Within MACE-MPA-0 (machine-learned potential), Al3In5O12 [P1, no. 1] is found to have a V/N of 10.8 Å³ per atom.
W3MoSe4Te4 [Pmm2] (+1% uniaxial strain along [001]) was studied in PBE+D3(BJ), where its length of lattice vector a equals 3.389 Å, its unit cell dimension b equals 13.37 Å, its cell parameter along the c axis equals 5.923 Å, its mass density equals 9.123 g cm⁻³, its mean distance to the closest neighbouring atom equals 2.599 Å and its smallest first-neighbour distance of molybdenum equals 2.547 Å.
Within rev-vdW-DF2, niobium(V) oxychloride [P4_2/mnm, no. 136] (at 1.5 GPa) is found to have an electron effective mass m* of 1.05 mₑ.
GaAlNSb [P-6m2, no. 187] was studied in SevenNet-0 (machine-learned potential), where its formation energy equals 0.64 eV/atom.
CuSn3 [P63/mmc] was studied in GGA-PBEsol (remark: doubtful), where its density of states within about 0.2 eV of the Fermi energy equals 0.545 states/eV per atom.
Ag2VO3F [C2/c, no. 15] was studied in r2SCAN meta-GGA, where its magnetic moment equals 0.00 μB/atom.
Within rev-vdW-DF2, a 2D form of SnPtS2Se2 (+1% uniaxial strain in its plane, at right angles to a shortest lattice vector) (remark: doubtful) is found to have an E_vac − E_CBM of 4.64 eV.
manganese monosulfide [Cmc2_1, no. 36] was studied in r2SCAN+rVV10, where its magnetic moment equals 0.00 μB/atom.
Within GGA-PBEsol, TiZrCN [P4/mmm, no. 123] (+3% uniaxial strain along [100]) (remark: without LO-TO splitting) is found to have a maximum zone-center phonon frequency (no LO-TO splitting) of 596 cm-1.
RuCrN2 [P3m1, no. 156] was studied in PET-OMat-S (machine-learned potential), where its formation energy equals -0.09 eV/atom.
Experiment gives RbCuO (I4/mmm) a volume of 22.04 Å³/atom (diffraction). RbCuO [I4/mmm] (started as I-4m2) was studied in MACE-MPA-0 (machine-learned potential), where its V/N equals 23.0 Å³ per atom.
SnGeO4 [Cmmm, no. 65] was studied in DFT-LDA, where its V/N equals 10.4 Å³ per atom.
TiSi3C4 [P3m1, no. 156] was studied in HSE06 hybrid DFT, where its theoretical bandgap equals 1.55 eV.
wurtzite carborundum (started as wurtzite) was studied in r2SCAN meta-GGA (remark: doubtful: it includes the strain energy of another functional's geometry), where its E − E(P3m1) equals 2.94 meV/atom.
Within LDA+U, PbCaFeTaO6 [F-43m] is found to have a magnetic moment of 0.50 μB/atom.
In the lab, GaSe (P63/mmc) shows a volume of 24.13 Å³/atom (diffraction). gallium(II) selenide [Fm-3m, no. 225] was studied in PBE+D3(BJ), where its V/N equals 20.3 Å³ per atom.
Within rVV10, Hf3Nb2Mo3N8 [Pm, no. 6] (-1.5% uniaxial strain along [100]) is found to have a density of states within about 0.4 eV of the Fermi energy of 0.374 states/eV per atom.
HfZrGe2O8 [Pmm2, no. 25] (at 4 GPa) was studied in PBE+D3(BJ), where its length of lattice vector a equals 3.375 Å, its unit cell dimension b equals 3.473 Å, its cell parameter along the c axis equals 10.65 Å, its mass density equals 7.221 g cm⁻³, its mean distance to the closest neighbouring atom equals 1.946 Å and its smallest first-neighbour distance of germanium equals 1.894 Å.
Measurements on BN (hexagonal (layered), P63/mmc) find a smallest direct gap of 6.42 eV (film, 300 K, photocurrent excitation spectroscopy). w-boron nitride [P6_3mc, no. 186] (+1.2% uniaxial strain along [1-100]) was studied in GGA-PBEsol, where its theoretical minimum direct energy gap equals 7.975 eV.
Experimentally, unstrained TiO2 (rutile, P42/mnm) has a static permittivity of 85 (ceramic, 99.5% TiO2). Within GGA-PBEsol, rutile TiO2 [P42/mnm] (-1% biaxial strain in the (001) plane) (remark: doubtful: two programs disagree under PBEsol) is found to have a static dielectric constant κ of 363.1.
Within PET-OMat-S (machine-learned potential), MnFePtNi [Pmmm, no. 47] (-3% uniaxial strain along [100]) is found to have a V/N of 12.9 Å³ per atom.
HfSiC2 [R3m, no. 160] (+2.25% biaxial strain in the (0001) plane, other dimensions held) was studied in revPBE, where its theoretical bandgap equals 1.34 eV.
Within GGA-PBEsol, NaP [P4/mmm] (remark: without LO-TO splitting) is found to have a maximum zone-center phonon frequency (no LO-TO splitting) of 285 cm-1.
Within GGA-PBEsol, Pb2ZrTiO6 [I4mm] (+2.4% uniaxial strain along [001], other dimensions held) is found to have a theoretical bandgap of 2.18 eV.